Simulation summary

Task: estimate the DFT-r2SCAN result for Sn4S5 (C2/m).
Answer: magnetization M 0.00 μB/atom

Task: estimate the DFT-r2SCAN result for CaSi2O5 (P-1).
Answer: magnetization M 0.00 μB/atom

Task: estimate the DFT-r2SCAN result for Mg2Co5GeB2 (P4/mbm) (remark: the magnetic order is undecided).
Answer: magnetization M 0.00 μB/atom

Q: What does DFT-r2SCAN give for Bi12GeO20 (I23)?
A: The magnetization M is 0.00 μB/atom.

Q: What does DFT-r2SCAN give for Ti2TaMo2 (R-3m) (remark: the magnetic order is undecided)?
A: The magnetization M is 0.05 μB/atom.

Task: estimate the r2SCAN+rVV10 result for KCdAs (P4/nmm).
Answer: magnetization M 0.00 μB/atom

Task: estimate the DFT-r2SCAN result for γ-MoC.
Answer: magnetization M 0.00 μB/atom

Q: What does DFT-r2SCAN give for MnNi6Al (Fm-3m)?
A: The magnetization M is 0.79 μB/atom.
As measured, Mn0.5Al0.5Ni3 (alloy, Pm-3m) has a saturation moment per atom of 0.465 μB (Spontaneous magnetisation extrapolated to 0 K).

Task: estimate the DFT-r2SCAN result for MgSbF5 (P21/c).
Answer: magnetization M 0.00 μB/atom

Q: What does DFT-r2SCAN give for YCoGa (Pnma)?
A: The magnetization M is 0.00 μB/atom.

Task: estimate the DFT-HSE06 result for Ca3Ga2O6 (I4/mmm).
Answer: magnetization M 0.00 μB/atom

Q: What does DFT-HSE06 give for LuCrO4 (I41/amd)?
A: The magnetization M is 0.00 μB/atom.